Calculated properties

[Boltzmann equation in r2SCAN] hafnon (hafnium orthosilicate): fraction of the phonon thermal conductivity carried by interband tunneling at 300 K (r2SCAN BTE) = 1.60 %, κL anisotropy (max/min) at 300 K from the r²SCAN phonon BTE = 1.15, smallest eigenvalue of the κL tensor at 300 K (r2SCAN-BTE) = 19.34 W/(m K), ⟨Γ/ω⟩ (phonon BTE, r2SCAN, 300 K) = 1.00 %, average κL (r2SCAN, 300 K) = 20.3 W/(m K) [lab value: thermal conductivity 13.3 W/(m K) (polycrystal, 97.6% dense, 303 K, laser flash and hot disk)]
[Boltzmann equation in r2SCAN] Sr3Ga2O6 (space group I4/mmm): fraction of the phonon thermal conductivity carried by interband tunneling at 300 K (r2SCAN BTE) = 9.69 %, κL anisotropy (max/min) at 300 K from the r²SCAN phonon BTE = 1.37, smallest eigenvalue of the κL tensor at 300 K (r2SCAN-BTE) = 4.52 W/(m K), ⟨Γ/ω⟩ (phonon BTE, r2SCAN, 300 K) = 2.97 %, average κL at 300 K (BTE, r2SCAN) = 5.64 W/(m K)
[Boltzmann equation in r2SCAN] wurtzite-derived zinc silicon nitride: fraction of the phonon thermal conductivity carried by interband tunneling at 300 K (r2SCAN BTE) = 0.41 %, κL anisotropy (max/min) at 300 K from the r²SCAN phonon BTE = 1.19, r2SCAN phonon thermal conductivity κph in the direction of poorest heat conduction at 300 K = 50.73 W/(m K), ⟨Γ/ω⟩ (phonon BTE, r2SCAN, 300 K) = 0.75 %, average κL at 300 K (BTE, r2SCAN) = 54.38 W/(m K)
[Boltzmann equation in r2SCAN] Mg3ZnS4 (space group P-43m): fraction of the phonon thermal conductivity carried by interband tunneling at 300 K (r2SCAN BTE) = 1.53 %, κL anisotropy (max/min) at 300 K from the r²SCAN phonon BTE = 1.00, smallest eigenvalue of the κL tensor at 300 K (r2SCAN-BTE) = 17.72 W/(m K), mode-averaged phonon linewidth normalized by frequency at 300 K with the r2SCAN meta-GGA = 0.8 %, average κL at 300 K (BTE, r2SCAN) = 17.72 W/(m K)
[Boltzmann equation in r2SCAN+rVV10] MgAgBi (space group F-43m): fraction of the phonon thermal conductivity carried by interband tunneling at 300 K (r2SCAN BTE) = 2.78 %, mean phonon Γ/ω (r2SCAN+vdW, 300 K) = 2.5 %
[Boltzmann equation in r2SCAN+rVV10] CdZn4Te5 (space group I-4m2): fraction of the phonon thermal conductivity carried by interband tunneling at 300 K (r2SCAN BTE) = 1.83 %, κ_lat anisotropy (most conductive over least conductive direction) at T = 300 K in r2SCAN with a dispersion correction = 1.6, lattice thermal conductivity along the least conductive direction at 300 K (dispersion-corrected r2SCAN) = 4.61 W/(m K), mean phonon Γ/ω (r2SCAN+vdW, 300 K) = 1.3 %, average κL at 300 K (BTE, r2SCAN) = 6.46 W/(m K)
[Boltzmann equation in r2SCAN+rVV10] Cd2ZnTe3 (space group Cc): fraction of the phonon thermal conductivity carried by interband tunneling at 300 K (r2SCAN BTE) = 3.04 %, κL anisotropy (max/min) at 300 K from the r²SCAN phonon BTE = 1.14, smallest eigenvalue of the κL tensor at 300 K (r2SCAN-BTE) = 3.78 W/(m K), ⟨Γ/ω⟩ (phonon BTE, r2SCAN, 300 K) = 1.87 %, average κL at 300 K (BTE, r2SCAN) = 3.97 W/(m K)
[Boltzmann equation in r2SCAN+rVV10] Ga2BiP (space group I-42d): fraction of the phonon thermal conductivity carried by interband tunneling at 300 K (r2SCAN BTE) = 1.00 %, κL anisotropy (max/min) at 300 K from the r²SCAN phonon BTE = 1.22, smallest eigenvalue of the κL tensor at 300 K (r2SCAN-BTE) = 10.78 W/(m K), ⟨Γ/ω⟩ (phonon BTE, r2SCAN, 300 K) = 0.50 %, direction-averaged lattice thermal conductivity κL at 300 K from dispersion-corrected r2SCAN = 12.3 W/(m K)
[Boltzmann equation in r2SCAN+rVV10] In2SbP (space group I-42d): fraction of the phonon thermal conductivity carried by interband tunneling at 300 K (r2SCAN BTE) = 0.90 %, κ_lat anisotropy (most conductive over least conductive direction) at T = 300 K in r2SCAN with a dispersion correction = 1.06, lattice thermal conductivity along the least conductive direction at 300 K (dispersion-corrected r2SCAN) = 12.81 W/(m K), mean phonon Γ/ω (r2SCAN+vdW, 300 K) = 0.7 %, average κL at 300 K (BTE, r2SCAN) = 13.32 W/(m K)
[Boltzmann equation in r2SCAN] olivine-type NaTmGeO4: fraction of the phonon thermal conductivity carried by interband tunneling at 300 K (r2SCAN BTE) = 5.58 %, κL anisotropy (max/min) at 300 K from the r²SCAN phonon BTE = 1.53, smallest eigenvalue of the κL tensor at 300 K (r2SCAN-BTE) = 4.22 W/(m K), ⟨Γ/ω⟩ (phonon BTE, r2SCAN, 300 K) = 1.98 %, average κL (r2SCAN, 300 K) = 5.16 W/(m K)
[Boltzmann equation in r2SCAN] Li3VS4 (space group P-43m): fraction of the phonon thermal conductivity carried by interband tunneling at 300 K (r2SCAN BTE) = 6.43 %, κL anisotropy (max/min) at 300 K from the r²SCAN phonon BTE = 1.00, smallest eigenvalue of the κL tensor at 300 K (r2SCAN-BTE) = 2.59 W/(m K), ⟨Γ/ω⟩ (phonon BTE, r2SCAN, 300 K) = 4.27 %, average κL at 300 K (BTE, r2SCAN) = 2.59 W/(m K), direction-averaged κL (r2SCAN, 300 K, 20 nm grains) = 1.24 W/(m K)
[Boltzmann equation in r2SCAN] YWN2 (space group Pnma): fraction of the phonon thermal conductivity carried by interband tunneling at 300 K (r2SCAN BTE) = 0.84 %, mode-averaged phonon linewidth normalized by frequency at 300 K with the r2SCAN meta-GGA = 0.5 %
[Boltzmann equation in r2SCAN] RaZn2O3 (space group Immm): fraction of the phonon thermal conductivity carried by interband tunneling at 300 K (r2SCAN BTE) = 13.30 %, κL anisotropy (max/min) at 300 K from the r²SCAN phonon BTE = 1.22, smallest eigenvalue of the κL tensor at 300 K (r2SCAN-BTE) = 2.89 W/(m K), ⟨Γ/ω⟩ (phonon BTE, r2SCAN, 300 K) = 6.33 %, average κL (r2SCAN, 300 K) = 3.15 W/(m K)
[Boltzmann equation in r2SCAN+rVV10] MgCdSe2 (space group P-4m2): fraction of the phonon thermal conductivity carried by interband tunneling at 300 K (r2SCAN BTE) = 0.95 %, κL anisotropy (max/min) at 300 K from the r²SCAN phonon BTE = 1.20, smallest eigenvalue of the κL tensor at 300 K (r2SCAN-BTE) = 6.02 W/(m K), ⟨Γ/ω⟩ (phonon BTE, r2SCAN, 300 K) = 1.24 %, direction-averaged lattice thermal conductivity κL at 300 K from dispersion-corrected r2SCAN = 6.82 W/(m K)
[Boltzmann equation in r2SCAN+rVV10] InGeTe3 (space group P-31m): fraction of the phonon thermal conductivity carried by interband tunneling at 300 K (r2SCAN BTE) = 5.98 %, κ_lat anisotropy (most conductive over least conductive direction) at T = 300 K in r2SCAN with a dispersion correction = 2.98, smallest eigenvalue of the κL tensor at 300 K (r2SCAN-BTE) = 0.76 W/(m K), mean phonon Γ/ω (r2SCAN+vdW, 300 K) = 2.7 %, average κL at 300 K (BTE, r2SCAN) = 1.75 W/(m K) [lab value: InGeTe3 (R-3): thermal conductivity 0.75 W/(m K) (polycrystal, 95% dense, 295 K, laser flash)]
[Boltzmann equation in r2SCAN] NaH2AsO4·H2O (space group P2_12_12_1): fraction of the phonon thermal conductivity carried by interband tunneling at 300 K (r2SCAN BTE) = 47.31 %, ratio of the largest to the smallest principal lattice thermal conductivity at 300 K calculated with r2SCAN = 1.26, r2SCAN phonon thermal conductivity κph in the direction of poorest heat conduction at 300 K = 1.36 W/(m K), mode-averaged phonon linewidth normalized by frequency at 300 K with the r2SCAN meta-GGA = 6.9 %, average κL at 300 K (BTE, r2SCAN) = 1.49 W/(m K)
[Boltzmann equation in r2SCAN] BaRh2Si9 (space group C2/c): fraction of the phonon thermal conductivity carried by interband tunneling at 300 K (r2SCAN BTE) = 3.42 %, κL anisotropy (max/min) at 300 K from the r²SCAN phonon BTE = 1.91, smallest eigenvalue of the κL tensor at 300 K (r2SCAN-BTE) = 3.78 W/(m K), ⟨Γ/ω⟩ (phonon BTE, r2SCAN, 300 K) = 0.83 %, average κL (r2SCAN, 300 K) = 5.8 W/(m K)
[Boltzmann equation in r2SCAN+rVV10] Na2VS2F (space group P-3m1): fraction of the phonon thermal conductivity carried by interband tunneling at 300 K (r2SCAN BTE) = 6.40 %, ⟨Γ/ω⟩ (phonon BTE, r2SCAN, 300 K) = 2.54 %
[Boltzmann equation in r2SCAN] Hg2PbSiP4 (space group I-4): fraction of the phonon thermal conductivity carried by interband tunneling at 300 K (r2SCAN BTE) = 3.62 %, κL anisotropy (max/min) at 300 K from the r²SCAN phonon BTE = 1.26, smallest eigenvalue of the κL tensor at 300 K (r2SCAN-BTE) = 1.48 W/(m K), ⟨Γ/ω⟩ (phonon BTE, r2SCAN, 300 K) = 1.62 %, average κL (r2SCAN, 300 K) = 1.74 W/(m K)
[Boltzmann equation in r2SCAN+rVV10] CdAl4Sb4S (space group R3m): fraction of the phonon thermal conductivity carried by interband tunneling at 300 K (r2SCAN BTE) = 0.49 %, κL anisotropy (max/min) at 300 K from the r²SCAN phonon BTE = 1.84, smallest eigenvalue of the κL tensor at 300 K (r2SCAN-BTE) = 8.26 W/(m K), ⟨Γ/ω⟩ (phonon BTE, r2SCAN, 300 K) = 0.65 %, average κL at 300 K (BTE, r2SCAN) = 12.87 W/(m K)
[Boltzmann equation in r2SCAN+rVV10] AlS (space group P63/mmc): fraction of the phonon thermal conductivity carried by interband tunneling at 300 K (r2SCAN BTE) = 0.00 %, κL anisotropy (max/min) at 300 K from the r²SCAN phonon BTE = 19.04, smallest eigenvalue of the κL tensor at 300 K (r2SCAN-BTE) = 3.04 W/(m K), ⟨Γ/ω⟩ (phonon BTE, r2SCAN, 300 K) = 0.60 %, average κL at 300 K (BTE, r2SCAN) = 39.54 W/(m K)
[Boltzmann equation in r2SCAN+rVV10] zinc-blende beryllium polonide: fraction of the phonon thermal conductivity carried by interband tunneling at 300 K (r2SCAN BTE) = 0.25 %, κL anisotropy (max/min) at 300 K from the r²SCAN phonon BTE = 1.00, smallest eigenvalue of the κL tensor at 300 K (r2SCAN-BTE) = 53.77 W/(m K), ⟨Γ/ω⟩ (phonon BTE, r2SCAN, 300 K) = 0.54 %, average κL at 300 K (BTE, r2SCAN) = 53.77 W/(m K)
[Boltzmann equation in r2SCAN] zircon (ZrSiO4): fraction of the phonon thermal conductivity carried by interband tunneling at 300 K (r2SCAN BTE) = 1.66 %, κL anisotropy (max/min) at 300 K from the r²SCAN phonon BTE = 1.20, smallest eigenvalue of the κL tensor at 300 K (r2SCAN-BTE) = 20.20 W/(m K), mode-averaged phonon linewidth normalized by frequency at 300 K with the r2SCAN meta-GGA = 0.9 %, average κL at 300 K (BTE, r2SCAN) = 21.52 W/(m K) [lab value: thermal conductivity 5.02 W/(m K) (zircon, ceramic, 298 K)]
[Boltzmann equation in r2SCAN] Hf3SnO8 (space group P2): fraction of the phonon thermal conductivity carried by interband tunneling at 300 K (r2SCAN BTE) = 3.00 %, κL anisotropy (max/min) at 300 K from the r²SCAN phonon BTE = 1.55, smallest eigenvalue of the κL tensor at 300 K (r2SCAN-BTE) = 8.49 W/(m K), ⟨Γ/ω⟩ (phonon BTE, r2SCAN, 300 K) = 1.30 %, average κL (r2SCAN, 300 K) = 11.41 W/(m K)